Highest zone-center phonon (calculated without LO-TO splitting): calculated and measured

bixbyite Sc2O3
- experiment: 669 cm⁻¹ (powder, Raman)
- calculated, PET-MAD-S 1.6 (machine-learned potential): 647.5 cm⁻¹
- calculated, PBEsol: 654.7 cm⁻¹
- calculated, r2SCAN0: 691 cm⁻¹
- calculated, r2SCAN: 667 cm⁻¹

Pb2Cu(OH)4Cl2 (P4mm)
- experiment: 3525 cm⁻¹ (Raman microprobe at 633 nm)
- calculated, r2SCAN+rVV10: 3626 cm⁻¹

NaAgC2 (P4/mmm)
- experiment: 1965 cm⁻¹ (powder, Raman)
- calculated, PBEsol: 1987 cm⁻¹
- calculated, MACE-MPA-0 (machine-learned potential): 1930 cm⁻¹
- calculated, PBE0: 2059 cm⁻¹
- calculated, PET-MAD-S 1.6 (machine-learned potential): 2018 cm⁻¹
- calculated, LDA: 2006 cm⁻¹

huntite-type NdAl3(BO3)4
- experiment: 1367 cm⁻¹ (powder, IR absorption in KBr)
- calculated, r2SCANh: 1384 cm⁻¹
- calculated, r2SCAN: 1367 cm⁻¹